DFT results

[GFN1-xTB (tight binding)] trigonal Ge₂SiSn₃ (#156): shear modulus (VRH average) = 22.18 GPa, modulus of elasticity (Hill average) = 59.79 GPa, C11 = 99.64 GPa, C12 = 48.38 GPa, C13 = 48.87 GPa, C33 = 98.02 GPa
[GFN1-xTB (tight binding)] c-BP: shear modulus (VRH average) = 135.0 GPa, modulus of elasticity (Hill average) = 317.3 GPa, C11 = 304.5 GPa, C12 = 92.05 GPa, C44 = 158.4 GPa, ν_VRH = 0.175; vs experiment: shear modulus 136 GPa, Young's modulus 362 GPa (polycrystal, nanoindentation), C11 315 GPa (cubic, single crystal, 298 K), C12 100 GPa (293 K), C44 160 GPa (293 K), Poisson's ratio 0.19
[GGA-PBE] SnSi4Ge5 (I-4m2): shear modulus (VRH average) = 48.67 GPa, modulus of elasticity (Hill average) = 117.4 GPa, C11 = 138.9 GPa, C12 = 18.79 GPa, C13 = 42.05 GPa
[GGA-PBEsol] ZrO2 (Pnma): shear modulus (VRH average) = 23.90 GPa, modulus of elasticity (Hill average) = 67.17 GPa, ν_VRH = 0.405, isotropic aggregate VP = 6.784 km/s, transverse wave speed cT in a polycrystalline solid = 2.711 km/s, elastic-constant Debye temperature TD = 331.5 K; vs experiment: ZrO2 (monoclinic, P21/c): shear modulus 97 GPa (polycrystal, extrapolated to zero porosity); ZrO2 (phase not stated): Young's modulus 190 GPa (298 K), Poisson's ratio 0.31 (engineering ceramic), longitudinal speed of sound 7020 m/s (ceramic, sample density 5.70 g/cm3), transverse speed of sound 3660 m/s, or 3.66 km/s (ceramic, sample density 5.70 g/cm3)